DFT results

crystal, space group, system, theory, remark, result, experiment
AlCuTi, I4mm, "Ag on the Cu site (Ag_Cu), 1/9 substitution", MS-PBEl, -, density of states N(E) averaged over approximately E_F ± 0.4 eV 0.657 states/eV per atom, -
Mo3Ti4, -, "(10-11) film, roughly 11 Å in thickness, a {433} face of the cubic parent, outermost titanium substituted with niobium", LDA, -, density of states N(E) averaged over approximately E_F ± 0.2 eV 1.533 states/eV per atom, -
ZrW2O8 (zirconium tungstate), P-3m1, -, HSE06+D3(BJ), -, calculated band gap E_g 4.87 eV, ZrW2O8 (P213): band gap = 4.0 eV (powder)
ScAlGe, C2/m, "(100) surface, 4.1 Å film", LDA, doubtful: it includes the strain energy of another functional's geometry, E_surf 1.30 J/m2, -
CoCuInNb, F-43m, "(110) slab, d_slab = 6.5 Å", HISS+SOC, -, calculated band gap E_g 0.00 eV, -
spinel nickel orthogermanate, -, "Br on the O site (Br_O), 1/16 substitution", HSE06, -, calculated widest band gap in the vicinity of the Fermi level 0.841 eV; calculated energy gap between occupied and unoccupied states 0.686 eV; cell spin magnetic moment 15 Bohr magnetons; maximum local spin moment 1.713 Bohr magnetons, -
CdPb4S5, I4, "(110) slab, d_slab = 19.4 Å", r2SCAN, -, IP 4.64 eV, -
α-Bi8K2Se13, -, "Sb on the Bi site (Sb_Bi) (site 2 of 4), 1/16 substitution", HSE06, -, lattice parameter along the a axis 4.180 angstrom; lattice parameter b 12.31 angstrom; c lattice constant 13.90 angstrom; mean distance between the dopant and its 6 nearest neighbours 2.918 angstrom; atomic volume change ΔΩ/Ω_0 -0.089 %, -
C2PSbSc4, P-6m2, "Bi on the Sb site (Bi_Sb), 1/4 substitution", PBEsol, -, ΔE_sub 0.27 eV, -
Cl2Cs2F4Rh, I4/mmm, "(100) slab, d_slab = 3.5 Å", HSE03, -, IP 7.14 eV, -
Ag2LaO4, I41/a, "neutral interstitial O (O_i), cell size N_atoms = 28", r2SCAN, -, maximum host-atom displacement 0.492 angstrom, -
PbS6Ta3, P63/mcm, "neutral Pb antisite on the S site (Pb_S), 40-atom simulation cell, with respect to the elemental phases", PBEsol, -, energy of formation 3.46 eV, -
Li6CuB4O10, P1, "neutral O vacancy (site 9 of 10), 42-atom cell", r2SCAN, "doubtful: the moment doesn't fit the electron count, so bands are partly filled on this k-mesh", cell spin magnetic moment 0.840 Bohr magnetons; maximum local spin moment 0.328 Bohr magnetons, -
corundum-type vanadium trioxide, -, "Mn on the vanadium site (Mn_V), 25% Mn doping", HSE06, -, cell spin magnetic moment 10 Bohr magnetons; maximum local spin moment 4.368 Bohr magnetons, -
Al4ScTi2, I4/mmm, "neutral Al antisite on the Ti site (Al_Ti), cell size N_atoms = 28", vdW-DF2, -, density of states N(E) averaged over approximately E_F ± 0.4 eV 0.847 states/eV per atom, -
Mn3C2, R-3c, "(0001) surface, 8.8 Å film", LDA, -, net magnetization 1.16 Bohr magnetons per atom, -
Ga3NP2, Imm2, "(010) surface, 16.4 Å film", HSE06, -, IP 5.71 eV, -
P2RhRuSr, I-4m2, "Hf on the Sr site (Hf_Sr), 1/5 substitution", SOGGA, -, density of states N(E) averaged over approximately E_F ± 0.4 eV 0.484 states/eV per atom, -
AlCoCu2, R3m, "(11-20) slab, d_slab = 3.9 Å", PBEsol+DMFT, -, largest paramagnetic-state d-shell local moment at long times 1.018 Bohr magnetons; largest unscreened (instantaneous) d-shell local moment 1.621 Bohr magnetons; mass enhancement factor 2.245, -
baddeleyite titania, -, "Mg on the Ti site (Mg_Ti), 1/8 substitution", r²SCAN+D3(BJ), -, ΔE_sub 6.38 eV, -
Ag2Cu, P-3m1, "neutral Ag antisite on the Cu site (Ag_Cu) (12-fold site), cell size N_atoms = 36", HSE06, -, density of states N(E) averaged over approximately E_F ± 0.4 eV 0.227 states/eV per atom, -
CrI3 (chromium(III) iodide), P-31m, "neutral Cr vacancy (V_Cr), cell size N_atoms = 24", r²SCAN+D3(BJ), -, calculated widest band gap in the vicinity of the Fermi level 0.835 eV; calculated energy gap between occupied and unoccupied states 0.000 eV, "undoped CrI3 (C2/m): optical gap = 1.14 eV (single crystal, 300 K, transmittance and reflectance)"
GePt2Sn, Pmmn, "(100) slab, d_slab = 6.0 Å", PET-OMAD-S (machine-learned potential), -, E_surf 1.14 J/m2, -
Cr5Mn, C2/m, "(110) slab, d_slab = 10.6 Å", GAM, -, electron work function 3.88 eV, -
Ca2GaPt2Sn3, Cm, "neutral Ca antisite on the Pt site (Ca_Pt) (next to 3 Ca, 2 Ga and 4 Sn), cell size N_atoms = 32", r2SCAN, -, density of states N(E) averaged over approximately E_F ± 0.4 eV 0.356 states/eV per atom, -
Ge2Pt4Sr3, C2/m, "Ba on the Sr site (Ba_Sr) (12-fold site), 1/9 substitution", HSE06, -, density of states N(E) averaged over approximately E_F ± 0.4 eV 0.340 states/eV per atom, -
Al4As3InSb2, Imm2, "(100) slab, d_slab = 8.4 Å", PBEsol+D3, doubtful: it includes the strain energy of another functional's geometry, E_surf 0.83 J/m2, -
In4GaAs5, R3m, "(11-20) surface, 6.4 Å film", PET-OMAD-S (machine-learned potential), -, E_surf 0.55 J/m2, -
As2Ba2Mg, Cmc21, -, SCAN+rVV10, doubtful: it includes the strain energy of another functional's geometry, formation energy from the elements -1.22 eV per atom, -
HfCoSi, Pnma, -, r2SCAN, -, lattice parameter along the a axis 6.362 angstrom; lattice parameter b 3.808 angstrom; c lattice constant 7.036 angstrom, -
C2NbTa, P4/nmm, -, PBEsol, without LO-TO splitting, highest-frequency Γ mode without LO–TO splitting 656 cm^-1, -
Ru2Si2Zr, I4/mmm, "(100) slab, d_slab = 8.1 Å", MACE-MPA-0 (machine-learned potential), -, E_surf 2.06 J/m2, -